Task: estimate the PBEsol result for Rb1 Te2 Y1 [P6_3/mmc].
Answer: mean atomic volume 36.0 A^3/atom

Q: What does HISS give for Pt2 Y1 Zn1 [P4/mmm]?
A: The calculated VBM–CBM gap is 0.00 eV.

Q: What does r2SCAN give for C1 Hf1 N1 Zr1 [Pmm2]?
A: The electron-phonon coupling strength λ is 0.900 and the electron MFP at 300 K is 3.538 nm.

Experiment gives unstrained LaTe2 (P4/nmm) a volume of 31.74 Å³/atom (diffraction).
Task: estimate the r2SCAN result for lanthanum ditelluride (LaTe2) [C2/m] (under uniaxial strain of +0.75% in the [100] direction).
Answer: mean atomic volume 37.4 A^3/atom

Task: estimate the LDA result for Ga4P3Sb [I-42m].
Answer: calculated VBM–CBM gap 0.79 eV

Task: estimate the PBEsol result for BaWF6 [Fm-3m] (remark: without LO-TO splitting).
Answer: highest Γ-point phonon frequency 626 cm^-1

Task: estimate the HSE06 result for Ca2 N4 Se1 Sr6 [R3m] (under biaxial strain of +1.6% in the (0001) plane, other dimensions fixed).
Answer: lowest optical-branch frequency at the BZ center (negative for an imaginary mode) 62.91 cm^-1

Task: estimate the LDA result for Ag1 La1 O1 [P4/nmm].
Answer: mean atomic volume 19.9 A^3/atom

Task: estimate the rev-vdW-DF2 result for B2 Co2 N1 Sr1 [I4/mmm] (at a pressure of 5 GPa).
Answer: N(E) within ~0.2 eV of E_F 0.725 states/eV per atom

In experiments on unstrained Al4SiC4 (hexagonal wurtzite-type Al4SiC4, P63mc), the smallest direct gap is 3.2 eV (phase modulated spectroscopic ellipsometry).
Task: estimate the rMGGAC result for Al4SiC4 [P63mc] (+3% uniaxial strain along [1-100]).
Answer: calculated direct band gap 2.202 eV

Task: estimate the PBEsol result for Al1 Ti1 W2 [Imm2].
Answer: calculated VBM–CBM gap 0.00 eV

Task: estimate the MACE-MPA-0+D3(BJ) (machine-learned potential) result for B2 Ga5 In1 Sb8 [R3m] (under uniaxial strain of -2% in the [11-20] direction).
Answer: mean atomic volume 26.4 A^3/atom

Experiment gives Hf2Rh (Ti2Ni type, Fd-3m) a band gap of 0 eV (a metal, no gap).
Task: estimate the PBEsol+DMFT result for Hf2Rh [I4/mcm].
Answer: calculated VBM–CBM gap 0.00 eV

Task: estimate the HSE06+D3(BJ) result for Hf1 Se6 Te2 Zr3 [P3m1] (+1.5% biaxial strain parallel to (0001)).
Answer: mean atomic volume 25.4 A^3/atom

Task: estimate the LDA result for Ag1 Au1 Sc2 [P4/mmm].
Answer: N(E) within ~0.2 eV of E_F 0.831 states/eV per atom and average Fermi velocity 4.005 10⁵ m/s

Q: What does r2SCAN+D3(BJ) give for As4 Li6 Lu1 Y1 [C2/m]?
A: The heat of formation is -1.18 eV/atom.

Task: estimate the PBEsol result for Sc2CoAg [P4/mmm] (at 3 GPa).
Answer: net magnetic moment μ 0.08 μB per atom

Task: estimate the HSE06 result for Nb1 Ru2 Zn1 [Fm-3m] (at a pressure of 10 GPa).
Answer: mean atomic volume 13.8 A^3/atom

Task: estimate the HSE12s result for Ti2CuPb [P4/mmm].
Answer: mean atomic volume 17.3 A^3/atom

Experiment gives SnTe (Fm-3m) at ambient pressure a band gap of 0.3 eV (0 K).
Q: What does HISS+SOC give for stannous telluride (SnTe) [Pnma] (at a pressure of 4 GPa)?
A: The calculated VBM–CBM gap is 0.00 eV.

As measured, AgAlO2 (P63/mmc) has a volume of 11.09 Å³/atom (diffraction).
Task: estimate the r2SCAN result for silver aluminium oxide (AgAlO2) [P6_3/mmc].
Answer: mean atomic volume 11.0 A^3/atom

Task: estimate the r2SCAN+D3(BJ)-ATM result for SrGeSeO6 [P312] (remark: doubtful).
Answer: hole effective mass m_h* harmonically averaged over directions 4.678 mₑ

Q: What does PET-OMat-S (machine-learned potential) give for Rh3Cu2In [P4/mmm]?
A: The heat of formation is -0.03 eV/atom.

Q: What does PBEsol+SOC give for Pd7 Zn1 [Fm-3m]?
A: The N(E) within ~0.2 eV of E_F is 1.529 states/eV per atom.